Simulation summary

Crystal; Space group; Case; observed; Functional; Remark; Result
orthorhombic YInO3; -; at 6 GPa; YInO3 (P63cm) at ambient pressure: highest zone-centre phonon 611 cm⁻¹ (powder, 295 K, Raman); r²SCAN+D3(BJ)-ATM; without LO-TO splitting; highest-frequency Γ mode without LO–TO splitting 659 cm^-1
Ta2NiAl3; P6_3/mmc, #194; -; -; PBEsol+DMFT; -; "largest long-lived d-shell local moment in the paramagnetic state 0.048 Bohr magnetons; max. instantaneous d moment 0.990 Bohr magnetons; mass enhancement m*/m 1.066"
MgCd2ZnSSe3; Pm, #6; -; -; PET-OMAD-S (machine-learned potential); -; "G_H 17.68 GPa; Hill Young's modulus E_H 47.76 GPa; Poisson's ratio (Hill) 0.350; v_L (polycrystal) 4.001 km s⁻¹; polycrystalline transverse sound velocity 1.919 km s⁻¹; Debye temperature Θ_D from the average sound velocity 219.1 K"
Ag2CdSiSeTe3; Cm, #8; -2.4% biaxial strain in the (100) plane; -; PET-OMat-S (machine-learned potential); -; softest optical mode frequency at q = 0 (negative if unstable) 22.34 cm^-1
Pt3S4Se2; P3m1; -; -; MGGAC; -; orientationally averaged effective hole mass (harmonic average) 1.094 m_e
La2PdCuGe2; P-6m2; +1.6% uniaxial strain along [1-100]; -; PBEsol; -; average volume per atom 22.0 Å³ per atom
Na2TlPSe4; I-42m, #121; at 4 GPa; -; r²SCAN+SOC; -; calculated E_g^dir 2.131 eV
V5Co; P2/m; -; -; r2SCAN; -; average volume per atom 12.6 Å³ per atom
AlSiTe3; P-31m, #162; -; -; DD-r²SCANH+SOC; -; calculated bandgap energy 1.64 eV
Cd4HgSe5; R3m, #160; at 8 GPa; -; PBEsol; -; average volume per atom 25.2 Å³ per atom
chalcopyrite ZnGeSb2; -; +3% biaxial strain in the (001) plane, other dimensions held; -; PBEsol; without LO-TO splitting; highest-frequency Γ mode without LO–TO splitting 206 cm^-1
Co2NiCu3Sn6; R-3, #148; -; -; SOGGA; -; average volume per atom 17.1 Å³ per atom
MgMoRh2; Cmmm; -; -; r2SCAN; -; "N(E) within ~0.4 eV of E_F 0.623 states/eV per atom; highest zone-center phonon frequency of the computed cell 335.3 cm^-1"
Mg2YAs2; P-3m1, #164; -; -; LDA; without LO-TO splitting; highest-frequency Γ mode without LO–TO splitting 293 cm^-1
SrThI6; R-3; -; -; r2SCAN; -; softest optical mode frequency at q = 0 (negative if unstable) 29.78 cm^-1
Ti3Te; Pm-3n, #223; -; -; HSE06; doubtful: it includes the strain energy of another functional's geometry; E_f -0.37 eV/atom
ZrNi2Si2; I4/mmm, #139; -; -; r2SCAN; -; "N(E) within ~0.2 eV of E_F 0.547 states/eV per atom; polarization-averaged intraband plasma energy 5.373 eV; ω_p (basal plane) 4.659 eV; ω_p ∥ c 6.574 eV; orientation-averaged ρλ product 9.586 10⁻¹⁶ Ω m²; ρλ perpendicular to the c-axis 11.74 10⁻¹⁶ Ω m²"
LiAg5In2Al4Se12; I-4, #82; -; -; r2SCAN; -; average volume per atom 25.5 Å³ per atom
SrAl5; F-43m, #216; -; -; HSE06; doubtful; N(E) within ~0.2 eV of E_F 0.584 states/eV per atom
Y3CuS6; P-1, #2; -; -; MACE-MPA-0 (machine-learned potential); -; bulk elastic modulus 61 GPa
Cd4SbAs3Br4; Cm, #8; -; -; MS1; -; conduction-band effective mass 0.24 m_e
Sr2Cr3As2O2; I-4m2, #119; -2% biaxial strain in the (001) plane; -; PBEsol+DMFT; -; "largest long-lived d-shell local moment in the paramagnetic state 3.678 Bohr magnetons; max. instantaneous d moment 3.779 Bohr magnetons"
Ir3Rh; P4/mmm, #123; -; -; r2SCAN; -; average volume per atom 14.1 Å³ per atom
CaCl2-type GeO2; Pnnm, #58; at 4.5 GPa; GeO2 (rutile, P42/mnm) at ambient pressure: band gap 4.68 eV; BLYP+SOC; -; calculated bandgap energy 2.12 eV
TaNbP2; Pmm2, #25; +0.75% biaxial strain in the (010) plane; -; r2SCAN; without LO-TO splitting; highest-frequency Γ mode without LO–TO splitting 398 cm^-1
BeCd3STe3; R3m, #160; -; -; PET-OMat-S (machine-learned potential); -; "G_H 17.30 GPa; Hill Young's modulus E_H 45.62 GPa; elastic stiffness constant C11 64.31 GPa; elastic stiffness constant C12 28.00 GPa; elastic stiffness constant C13 27.67 GPa; elastic stiffness constant C33 85.01 GPa"
Ca4BiSe2I; I4/mmm; on the lattice of Ca4BiTe2I; -; PBEsol; -; calculated bandgap energy 1.20 eV
Ru2PtAl3; Cmmm, #65; at 4.5 GPa; -; MS-B86bl; -; average volume per atom 13.3 Å³ per atom
Ba2ZrSnO6; Fm-3m, #225; at 4.5 GPa; BaZr0.5Sn0.5O3 (alloy, Pm-3m) at ambient pressure: band gap 4.2 eV (UV-vis diffuse reflectance at room temperature); HISS; -; calculated E_g^dir 7.152 eV
Ba2CuO2F; R-3m, #166; +2% biaxial strain in the (0001) plane, other dimensions held; -; r2SCAN; -; "E(ε) − E(0) 6.999 meV atom⁻¹; average in-plane normal stress (+ tensile, − compressive) 2.493 GPa"
HfSnTe4; C2/m; -; -; BEEF-vdW; -; average volume per atom 33.9 Å³ per atom
CaMgAsCl; R-3m, #166; at 6 GPa; -; HSE06+D3; -; calculated bandgap energy 2.64 eV